DFT results

Compound & Space group & System & Functional & Calculated band gap [eV] & observed \\
\hline
AgGeBi & P3m1 & - & r²SCAN-L & 0.0 & - \\
Cu3InC & Pm-3m & at the lattice parameters of Ni3InC & HSE06 & 0.0 & - \\
ordered Hg0.5Zn0.5S0.5Te0.5 & I212121 & under uniaxial strain of +0.75% in the [001] direction & LDA & 0.3 & - \\
InGa2Se2 & Cm & at the lattice parameters of InGa2Te2 & HSE06 & 0.0 & - \\
Ca2Sn3O8 & C2/m & -2% uniaxial strain along [010] & DD-r²SCANH & 5.9 & - \\
InCu2SiS4 & I-42m & at the lattice parameters of AuCu2SiS4 & LDA & 0.0 & - \\
ordered Sc0.25In0.25Al0.5N & P2/m & +2% equibiaxial strain in (001), other strain components zero & HSE06 & 3.1 & - \\
delafossite YCuO2 & R-3m & - & optB88-vdW & 2.8 & YCuO2 (phase not stated): optical gap = 3.5 eV \\
Mg4Cl3FAt4 & I-42m & - & HSE06+D3 & 2.2 & - \\
zirconium trisulfide & P21/m & under uniaxial strain of +1.5% in the [100] direction & LDA & 1.0 & unstrained ZrS3 (P21/m): band gap = 2.0 eV (roughly, at an unstated temperature) \\
CaHg3F8 & Pm-3m & - & HSE06 & 3.7 & - \\
A15 V3Sn & - & under uniaxial strain of -1.5% in the [110] direction & HSE06 & 0.0 & unstrained V3Sn (A15, Pm-3n): band gap = 0 eV (a metal, no gap) \\
ordered Mg0.75Zn0.25S0.75Te0.25 & R3m & at the lattice parameters of Cd3ZnS3Te & r²SCAN+rVV10 & 2.2 & - \\
elpasolite cesium silver bismuth chloride & - & -0.8% biaxial strain parallel to (001) & LDA & 1.3 & unstrained Cs2AgBiCl6 (elpasolite (double perovskite), Fm-3m): band gap = 2.77 eV (powder, indirect) \\
CaAuLi & Imm2 & at 3 GPa & HSE06 & 0.0 & CaAuLi (Pnma) at ambient pressure: band gap = 0 eV (metallic, no gap) \\
cesium hexafluorobromate & R-3m & at the lattice parameters of CsClF6 & LDA & 3.6 & - \\